* NbSSe in R3m, rhombohedral: LDA formation energy -1.06 eV per atom
* TiSnS4 in P3m1, trigonal: GW (G₀W₀@PBE) computed smallest direct gap 1.601 eV
* FeCo2Cu in P4/mmm: EAM (force field) bulk modulus 144 GPa
* CdSSe4 in Pmn21, orthorhombic, +0.8% uniaxial strain along [100]: PBE+D3(BJ) electron effective mass 0.92 electron masses
* Hf2FeCo3 in P63/mmc: PBE formation energy -0.36 eV per atom
* NiCu in Cmmm: MACE-MPA-0 (machine-learned potential) volume 11.5 Å³ per atom
* I-AuBr in I41/amd, +2% biaxial strain in the (110) plane: PBE+D3(BJ) mean electronic relative permittivity 5.586
* CdZnSe2 in P3m1, trigonal: MACE-MPA-0 (machine-learned potential) shear modulus (Hill average) 18.03 GPa, Young's modulus (Hill average) 47.98 GPa, energy relative to the P-4m2 structure 12.07 meV/atom
* PtSSe, 2D slab, +4.8% biaxial strain in its plane: PBEsol (remark: doubtful) ionization energy 5.95 eV
* CuPt-ordered InGaSb2, -0.75% biaxial strain in the (0001) plane: PBE strain normal to the (0001) plane 0.380 %
* Lu2GaAlO6 in R3, rhombohedral: PBE shear modulus (Hill average) 76.93 GPa, Young's modulus (Hill average) 195.9 GPa, elastic constant C11 314.8 GPa, elastic constant C12 150.0 GPa, elastic constant C13 72.44 GPa
* ScCu2InO4 in C2/m, monoclinic, +1.5% uniaxial strain along [001]: PBE+D2 electron effective mass 0.53 electron masses
* TiVCN in P4/mmm, tetragonal, +2% uniaxial strain along [001]: PBEsol (remark: doubtful) energy relative to the unstrained cell 7.404 meV/atom
* Ti2TaNbRu4 in P4/mmm, tetragonal, +1% uniaxial strain along [110]: r²SCAN mean transverse strain -0.358 %
* NaIO2H2 in Cmcm, orthorhombic: LDA computed band gap 2.32 eV
* SnO, sheet: PBE+D3(BJ) electron affinity 2.40 eV
* Hf3Sn3N8 in P-6, hexagonal: PBE electron effective mass 0.32 electron masses
* galena (lead sulphide) in Fm-3m, cubic: rev-vdW-DF2 density 7.499 g/cm³, mean distance to the nearest neighbour 2.981 Å, lattice constant a 5.962 Å, shortest distance from Pb to another atom 2.981 Å; vs lab value: density = 7500 kg/m³ (cubic, 299 K), a = 5.94 Å (295 K, synchrotron X-ray powder diffraction)
* AgCuIn in Imm2, at 3 GPa: vdW-DF volume 18.0 Å³ per atom
* MgHgS2 in R3m, rhombohedral, +3% biaxial strain in the (0001) plane, other dimensions held: PBEsol computed band gap 0.55 eV
* Ti2TaRu3 in P4/mmm: SevenNet-l3i5 (machine-learned potential) (remark: without LO-TO splitting) highest zone-center phonon 268 cm⁻¹
* LaY2LuO6 in Cm, monoclinic, +1.5% biaxial strain in the (100) plane: PBE (remark: doubtful) hole mass (harmonic mean over directions) 2.886 m_e
* FeCo2 in R3m, rhombohedral, +3% biaxial strain in the (10-10) plane, other dimensions held: vdW-DF2 density of states within about 0.2 eV of the Fermi level 1.032 states/eV per atom, spin polarisation near the Fermi level -60.62 %, largest spin moment on one atom 2.778 μB
* NaCd2 in Fd-3m, cubic: r²SCAN (remark: doubtful) density of states within about 0.2 eV of the Fermi level 0.338 states/eV per atom